Calculated properties

Task: estimate the SevenNet-0 (machine-learned potential) result for RuCo2NiAl4 intermetallic (space group P4/mmm, tetragonal).
Answer: volume 12.3 Å³/atom

Task: estimate the PBEsol result for LaF3 (space group P63/mmc) (+2% uniaxial strain along [0001]).
Answer: mean transverse strain -0.399 %

Task: estimate the rev-vdW-DF2 result for 1T-ZrS2 (space group P-3m1, trigonal).
Answer: volume 22.4 Å³/atom

Task: estimate the PET-OMat-S (machine-learned potential) result for the calcium magnesium antimonide CaMgSb (space group I4/mmm, tetragonal) (-2% uniaxial deformation along [001]).
Answer: volume 26.6 Å³/atom

Q: What does vdW-DF-cx give for the sodium lanthanum thallium selenide NaLa2TlSe4 (space group P2/m, monoclinic) (remark: doubtful)?
A: The electron effective mass is 0.72 m_e.

Q: What does HSE06 give for the mercury tungsten oxide HgWO4 (space group I4_1/a, tetragonal) (remark: doubtful)?
A: The hole mass (harmonic mean over directions) is 2.216 m_e.

Q: What does AM05 give for La2Pt4InSi3 (space group P-4m2) (remark: doubtful)?
A: The density of states within about 0.2 eV of the Fermi level is 0.504 states/eV per atom.

Task: estimate the PBEsol result for Ca3BaLiB3N6 (space group R-3m, rhombohedral).
Answer: volume 13.2 Å³/atom

Task: estimate the r2SCAN result for chalcopyrite MgGeP2.
Answer: computed band gap 1.74 eV
In the lab, MgGeP2 (sphalerite, F-43m) shows a band gap of 2.0 eV.

Q: What does r2SCAN give for ordered In0.5Ga0.5BN2 (space group I-42m, tetragonal)?
A: The hole mass (harmonic mean over directions) is 0.484 m_e, the shear modulus (Hill average) is 142.7 GPa, the Young's modulus (Hill average) is 358.1 GPa, the elastic constant C11 is 364.1 GPa and the elastic constant C12 is 168.3 GPa.

Task: estimate the AM05 result for the manganese hafnium antimonide MnHfSb2 (space group P-3m1, trigonal) (remark: doubtful: it includes the strain energy of another functional's geometry).
Answer: formation energy -0.19 eV/atom

Task: estimate the r2SCAN result for Ti2Fe2In intermetallic (space group P4/mbm, tetragonal) (remark: doubtful).
Answer: density of states within about 0.2 eV of the Fermi level 0.658 states/eV per atom, spin polarisation near the Fermi level -3.89 % and largest spin moment on one atom 2.316 μB

Q: What does r2SCAN give for La5LuAs6 (space group C2/m)?
A: The volume is 28.6 Å³/atom.

Q: What does r2SCAN give for the cesium barium hydride CsBaH3 (space group Pm-3m, cubic)?
A: The hole mass (harmonic mean over directions) is 0.772 m_e.

Task: estimate the LDA result for Ga2STe2 (space group R-3m, rhombohedral).
Answer: density of states within about 0.2 eV of the Fermi level 0.397 states/eV per atom

Task: estimate the LDA result for the barium nickel oxide BaNiO2 (space group Cmcm, orthorhombic) ((100) in-plane biaxial strain of +1.6%) (remark: doubtful: the gap is so narrow that the bands may be inverted).
Answer: hole mass (harmonic mean over directions) 1.450 m_e

Q: What does PET-OMat-S (machine-learned potential) give for MnFePt2Ni4 intermetallic (space group Pmm2, orthorhombic)?
A: The formation energy is -0.19 eV/atom.

Task: estimate the PBEsol+DMFT result for VAu4 intermetallic (space group C2/m, monoclinic) (under +2.4% shear between [010] and [100]).
Answer: largest lasting moment of a d shell in the paramagnet 2.785 μB and largest instantaneous moment of a d shell 3.103 μB

Task: estimate the HSE06 result for ordered Ga2.5Al0.5NSb2 (space group P3m1, trigonal) (in the unit cell of Ga5AlN2As4).
Answer: computed band gap 0.00 eV

Task: estimate the HSE06 result for AgAlO2 (space group P63/mmc) (+6.75% shear strain between [0001] and [11-20]) (remark: doubtful: two programs disagree under PBEsol).
Answer: hole mass (harmonic mean over directions) 3.470 m_e

Task: estimate the HSE06+D3 result for C19H14F6N2 (space group P-1) (at 1 GPa) (remark: doubtful).
Answer: hole mass (harmonic mean over directions) 4.264 m_e

Task: estimate the MS-B86bl result for the tantalum cobalt boride Ta2Co6B (space group Fm-3m, cubic) (moments aligned ferromagnetically).
Answer: computed band gap 0.00 eV

Task: estimate the DD-RSH-CAM result for coesite (SiO2) (-2.4% uniaxial deformation along [001]) (remark: doubtful: a label or description may not fit the structure that was computed).
Answer: computed smallest direct gap 10.66 eV
Experimentally, unstrained SiO2 (P42/mnm) has an optical gap of 8.75 eV (single crystal, 290 K, optical absorption threshold).

Q: What does PET-OMat-S (machine-learned potential) give for the iron nickel aluminum carbide Fe2NiAlC (space group P4/mmm, tetragonal)?
A: The shear modulus (Hill average) is 96.96 GPa, the Young's modulus (Hill average) is 250.2 GPa, the elastic constant C11 is 409.8 GPa, the elastic constant C12 is 118.0 GPa, the elastic constant C13 is 97.63 GPa and the elastic constant C33 is 351.4 GPa.

Q: What does HSE06 give for HfSnPt2S8 (space group P2/m) (-2% biaxial strain in the (001) plane)?
A: The computed smallest direct gap is 1.837 eV.

Task: estimate the PET-OMat-S (machine-learned potential) result for Na3BrI2 (space group Cm, monoclinic) (P1 site ordering).
Answer: volume 42.6 Å³/atom

Q: What does HSE12 give for CoLi7 (space group Fm-3m) (remark: not the ground state)?
A: The magnetic moment is 0.24 μB/atom.

Task: estimate the PBEsol result for ordered TiFeCoAl0.5Ga0.5 (space group P-4m2, tetragonal).
Answer: lowest optical phonon at the zone centre (negative if imaginary) 182.4 cm⁻¹

Q: What does LDA give for the hafnium vanadium telluride Hf3VTe8 (space group R-3m, rhombohedral) (remark: doubtful)?
A: The density of states within about 0.4 eV of the Fermi level is 0.489 states/eV per atom and the largest spin moment on one atom is 1.287 μB.

Q: What does r²SCAN+rVV10 give for Mo3S2Se2Te2 (space group P3m1)?
A: The computed band gap is 0.00 eV.

Q: What does MACE-MPA-0 (machine-learned potential) give for YV2Ru3 intermetallic (space group P4/mmm, tetragonal) (remark: without LO-TO splitting)?
A: The highest zone-center phonon is 235 cm-1.

Task: estimate the rVV10 result for ScAl3S4F4 (space group P3m1).
Answer: bulk modulus 32 GPa